First-principles data

compound & space group & case & functional & result & measured \\
\hline
orthorhombic PtBiTe & Pmn2_1, #31 & +0.8% uniaxial strain parallel to [001] & DFT-r2SCAN & length of lattice vector a 4.245 Å; b 5.540 Å; lattice parameter c 6.758 Å; theoretical density 11.11 g/cm³; mean nearest-neighbour distance 2.753 Å; shortest Pt–neighbor distance in the first coordination shell 2.734 Å & unstrained PtBiTe (maslovite, Pa-3): density 11.81 g/cm³ (calculated from X-ray cell) \\
Be2Zn2TeSe3 & Pm & +1% biaxial strain in the (100) plane & DFT-r2SCAN & length of lattice vector a 6.419 Å; b 3.921 Å; lattice parameter c 6.853 Å; theoretical density 4.941 g/cm³; mean nearest-neighbour distance 2.348 Å; shortest Se–neighbor distance in the first coordination shell 2.261 Å & - \\
monoclinic Ba2AgAuSb2 & Pc, #7 & -0.5% uniaxial strain parallel to [100] & DFT-r2SCAN & length of lattice vector a 6.726 Å; b 6.776 Å; lattice parameter c 8.979 Å; theoretical density 7.203 g/cm³; mean nearest-neighbour distance 3.044 Å; shortest Sb–neighbor distance in the first coordination shell 2.754 Å & - \\
monoclinic ordered Mg0.75Zn0.25O & C2/m, #12 & under biaxial strain of +1.6% in the (010) plane & DFT-r2SCAN & length of lattice vector a 10.04 Å; b 2.961 Å; lattice parameter c 5.245 Å; theoretical density 4.376 g/cm³; mean nearest-neighbour distance 2.111 Å; shortest O–neighbor distance in the first coordination shell 2.102 Å & - \\
ReO3-type tungstia & - & under biaxial strain of +1.2% in the (111) plane & DFT-HSE06 & length of lattice vector a 3.796 Å; theoretical density 7.044 g/cm³; mean nearest-neighbour distance 1.898 Å; shortest W–neighbor distance in the first coordination shell 1.898 Å; maximum first-shell bond length around tungsten 1.898 Å; strain perpendicular to the (111) plane -1.386 % & unstrained WO3 (P21/c): density 7.27 g/cm³ (X-ray density); unstrained WO3 (Pm-3m): a = 3.772 Å (powder) \\
wurtzite indium monoarsenide & - & - & DFT-r2SCAN & length of lattice vector a 4.311 Å; lattice parameter c 7.083 Å; theoretical density 5.527 g/cm³; mean nearest-neighbour distance 2.643 Å; shortest In–neighbor distance in the first coordination shell 2.643 Å; maximum first-shell bond length around indium 2.652 Å & a = 4.274 Å (wurtzite); InAs (sphalerite, F-43m): density 5.66 g/cm³ \\
V3Zn6Al2Ga & C2/m & - & DFT-r2SCAN & length of lattice vector a 9.392 Å; b 5.324 Å; lattice parameter c 6.585 Å; theoretical density 6.747 g/cm³; mean nearest-neighbour distance 2.655 Å; conventional-cell β 91.48 deg & - \\
orthorhombic Co2ZrSi2 & Fmmm, #69 & - & DFT-r2SCAN & length of lattice vector a 5.259 Å; b 5.260 Å; lattice parameter c 9.602 Å; theoretical density 6.633 g/cm³; mean nearest-neighbour distance 2.356 Å; average distance from Zr to its 16 nearest neighbors 2.959 Å & - \\